1. Mo4Se7S, neutral missing Mo atom (next to 6 Se) in a sheet, 36-atom cell: DFT-PBE largest local magnetic moment (spin contribution) 0.167 Bohr magnetons
2. orthorhombic MgFeF4 [Cmmm, orthorhombic], (100) slab, 10.0 Å film: HSEsol largest local magnetic moment (spin contribution) 3.733 Bohr magnetons
3. scacchite (MnCl2) [R-3m, rhombohedral], ultrathin sheet, 3 layers: HSEsol (remark: not the ground state) largest local magnetic moment (spin contribution) 4.555 Bohr magnetons
4. tolbachite (CuCl2) [C2/m, monoclinic], ultrathin sheet, 4 layers: LDA+U largest local magnetic moment (spin contribution) 0.511 Bohr magnetons
5. orthorhombic Fe3Co2 [Fmmm, orthorhombic], (010) slab, 7.9 Å film: DFT-PBEsol largest local magnetic moment (spin contribution) 2.843 Bohr magnetons
6. hexagonal TaVN2 [P-6m2, hexagonal], (11-20) slab, 4.3 Å film: DFT-PBEsol (remark: doubtful) largest local magnetic moment (spin contribution) 0.592 Bohr magnetons
7. trigonal ZrSiC2 [P3m1, trigonal], N dopant on a C site (site 2 of 6), 1 in 24: DFT-r2SCAN largest local magnetic moment (spin contribution) 0.032 Bohr magnetons
8. double perovskite Sr2NiMoO6 [I4/m, tetragonal]: DFT-r2SCAN largest local magnetic moment (spin contribution) 1.671 Bohr magnetons [experiment: ordered moment 1.92 μB (for Ni, 2 K, neutron powder diffraction)]
9. tetragonal K2NiF4 [I4/mmm, tetragonal]: WC largest local magnetic moment (spin contribution) 1.602 Bohr magnetons [experiment: ordered moment 2 μB (K2NiF4 type, for Ni)]
10. cubic SrCa3F8 [Pm-3m, cubic], O dopant on a F site, 12.5% O: DFT-r2SCAN (remark: doubtful) largest local magnetic moment (spin contribution) 0.729 Bohr magnetons
11. rhombohedral GaAl3O6 [R3, rhombohedral], neutral missing Al atom (site 2 of 3), 40-atom cell: DFT-PBEsol largest local magnetic moment (spin contribution) 0.341 Bohr magnetons
12. monoclinic CsCrAs2Te7 [C2, monoclinic]: HSEsol largest local magnetic moment (spin contribution) 3.341 Bohr magnetons
13. monoclinic Ge18Si23P [Cm, monoclinic]: DFT-PBE (remark: doubtful) largest local magnetic moment (spin contribution) 0.015 Bohr magnetons
14. rhombohedral NiO [R-3m, rhombohedral]: LAK largest local magnetic moment (spin contribution) 1.583 Bohr magnetons [experiment: ordered moment 2 μB (rhombohedral, for Ni, neutron diffraction)]
15. Sb8PTe11, ultrathin sheet: DFT (LDA) (remark: doubtful) largest local magnetic moment (spin contribution) 0.000 Bohr magnetons
16. O1-CoO2: DFT-HSE06 largest local magnetic moment (spin contribution) 1.131 Bohr magnetons